crystal & space group & case & functional & result & experiment \\
\hline
Y2Fe3Rh & R-3m & - & DFT-r2SCAN & calculated density 7.22 g cm⁻³; cohesive energy of the solid 4.87 eV per atom; D(E_F) 0.473 per eV per atom & - \\
KAcPoTe & No. 187 & - & PBEsol, at 300 K with vibrations & finite-temperature volume V at 300 K (DFT-PBEsol, vibrations included) 42.93 Å³ per atom & - \\
CeRh & No. 63 & - & DFT-PBE & mean atomic volume 22.0 Å³ per atom & - \\
MnVO₄ & No. 12 & - & DFT-HSE06 & HSE06 band gap 2.74 eV & - \\
RuRh₂Zn₅ & No. 62 & - & r²SCAN+rVV10 & bulk modulus B_0 177 GPa & - \\
NaMnO₂ & No. 14 & - & DFT-PBE & formation energy from the elements -1.69 eV per atom & - \\
Cs₄SnCl₆ & No. 167 & - & DFT-r2SCAN & formation energy from the elements -1.99 eV per atom & - \\
CrFe₂GaGe₂ & No. 65 & - & DFT-r2SCAN & largest atom-resolved magnetic moment 2.22 μ_B; volume magnetization μ_0M 0.00 T; magnitude of the spin polarisation P at the Fermi energy 0.0 %; energy change from FM to the most stable non-FM ordering -12 meV per magnetic atom & - \\
Sr₃Fe₂RuO₉ & No. 123 & - & DFT-r2SCAN & calculated density 5.87 g cm⁻³; decomposition energy (negative if stable) 31 meV atom⁻¹; cohesive energy of the solid 5.32 eV per atom; D(E_F) 0.18 per eV per atom & - \\
ordered Mg₀.₅Zn₀.₅Ir & No. 225 & - & DFT-r2SCAN & calculated VBM–CBM gap 0.00 eV & - \\
Zr₂V₃Os & No. 194 & - & DFT-r2SCAN & shear modulus 62 GPa; Young modulus 167 GPa & - \\
YRh₄B₄ & No. 137 & - & DFT-r2SCAN & calculated VBM–CBM gap 0.00 eV & band gap = 0 eV (CeCo4B4 type, a metal, no gap) \\
CeMgF₆ & No. 148 & - & DFT-HSE06 & calculated VBM–CBM gap 5.25 eV & - \\
Na₄NbS₂F₃ & No. 160 & - & HSE06+D3 & calculated VBM–CBM gap 1.81 eV & - \\
PbBiO₄ & No. 123 & - & DFT-r2SCAN & formation energy from the elements -0.88 eV per atom & - \\
GeAsSe & No. 17 & - & r²SCAN+D4 & calculated density 4.76 g cm⁻³; decomposition energy (negative if stable) 6 meV atom⁻¹ & GeAsSe (Pnna): density = 5.03 g/cm³ (X-ray density, X-ray diffraction) \\
CoO2 & I-42d & - & r²SCAN+U & calculated density 2.64 g cm⁻³; decomposition energy (negative if stable) 382 meV atom⁻¹ & - \\
Ba2MnAlAsO3 & P4/nmm & - & DFT-r2SCAN & total magnetic moment per atom 0.00 μ_B/atom & - \\
NiAl2S4 & P-3m1 & - & DFT-HSE06 & calculated smallest direct band-gap energy E_g,dir 2.58 eV & - \\
PdSn₂ & No. 225 & - & DFT-r2SCAN & formation energy from the elements -0.34 eV per atom & PdSn2 (I41/acd): formation enthalpy = -150 kJ/mol, or -0.518 eV per atom (at 300 K, by direct drop calorimetry) \\
Cu2FeGeS4 & P-4m2 & - & DFT-r2SCAN & calculated density 4.23 g cm⁻³; decomposition energy (negative if stable) 97 meV atom⁻¹; cohesive energy of the solid 3.89 eV per atom; D(E_F) 0.36 per eV per atom & Cu2FeGeS4 (tetragonal, I-42m): density = 4.25 g/cm³ (experimental density) \\
Rb₂TiO₃ & No. 63 & spin-unpolarized & r²SCAN+U & calculated density 3.52 g cm⁻³ & - \\
Fr2Rb2OBr2 & P-62m & - & r²SCAN+rVV10 & formation energy from the elements -1.58 eV per atom & - \\
KLiTe & No. 194 & - & QSGW & E_g^dir (QSGW) 4.83 eV & - \\